formula	symmetry	lab value	functional	high-frequency dielectric constant ε∞ (r2SCAN)
Cs2ZrF6	P-3m1	-	r2SCAN	2.25
hexagonal Na3P	P63/mmc	-	r2SCAN	6.33
NaCdOF	P4/nmm	-	r2SCAN	3.48
layered LiCoO2	R-3m	-	r2SCAN	6.00
K2Sn2O3	I213	-	r2SCAN	4.74
Sr3TeS2	C2/m	-	r2SCAN	4.70
Cs2K3AgAs2	R-3m	-	r2SCAN	5.88
CsCl-type TlBr	Pm-3m	electronic permittivity 5.4 (table mostly at 300 K)	r2SCAN	5.67
GaAlP2	P6_3mc	-	r2SCAN	8.39
MgCdS2	F-43m	-	r2SCAN	4.54
BPO4	C222_1	BPO4 (tetragonal I-4): electronic permittivity 2.7 (single crystal, in the basal plane, 300 K, FTIR reflectivity)	r2SCAN	2.57
La3As2O7Br	P4_2/mnm	-	r2SCAN	3.78
SrGeTeO6	P312	-	r2SCAN	3.22
Sr2GeP4	I-42d	-	r2SCAN	8.89
Pb2YSbO6	Fm-3m	-	r2SCAN	5.60
Rb2BaMgBr6	Fm-3m	-	r2SCAN	2.79
SiClF3	R3m	-	r2SCAN	1.77
calcite-type AlBO3	R-3c	-	r2SCAN	3.04
SrCuSF	P4/nmm	-	r2SCAN	4.91
RbBi2IF6	Cmmm	-	r2SCAN	3.47
Li2PbGeS4	I-42m	-	r2SCAN	6.70
K3MgH5	I4/mcm	-	r2SCAN	2.71
K2PtTe2	Immm	-	r2SCAN	6.46
Rb3KNa2P2	P3m1	-	r2SCAN	5.81